With HSE, we obtain for Ta4Mo3 in I4/mmm (remark: without LO-TO splitting) an ω_max(Γ) of 250 cm⁻¹.
Calculations on RuAl2 in I4/mmm (+1.5% axial strain in the [001] direction) with PET-OMAD-S (machine-learned potential) (remark: without LO-TO splitting) yield an ω_max(Γ) of 418 cm⁻¹.
With PET-OMAD-S (machine-learned potential), we obtain for SrPdAs in P63/mmc (on the lattice of SrPdP) (remark: without LO-TO splitting) an ω_max(Γ) of 293 cm⁻¹.
With GGA-PBEsol, we obtain for RaPdF6 in R-3m (remark: without LO-TO splitting) an ω_max(Γ) of 570 cm⁻¹.
Calculations on Si6MoWCo4 in I4/mmm with PET-OMat-S (machine-learned potential) (remark: without LO-TO splitting) yield an ω_max(Γ) of 358 cm⁻¹.
Calculations on tetragonal rutile SnO2 (-2% axial strain in the [001] direction) with r²SCAN (remark: without LO-TO splitting) yield an ω_max(Γ) of 770 cm⁻¹. Measurements on unstrained SnO2 (rutile, P42/mnm) find a highest zone-centre phonon of 779.2 cm⁻¹ (powder, Raman).
Calculations on ordered Si0.5Ge0.1Sn0.4 in I-4m2 (P = 2 GPa) with HSE (remark: without LO-TO splitting) yield an ω_max(Γ) of 386 cm⁻¹.
With r2SCAN+D3(BJ)-ATM, we obtain for BaSrLa4Cd2O10 in I422 (remark: without LO-TO splitting) an ω_max(Γ) of 637 cm⁻¹.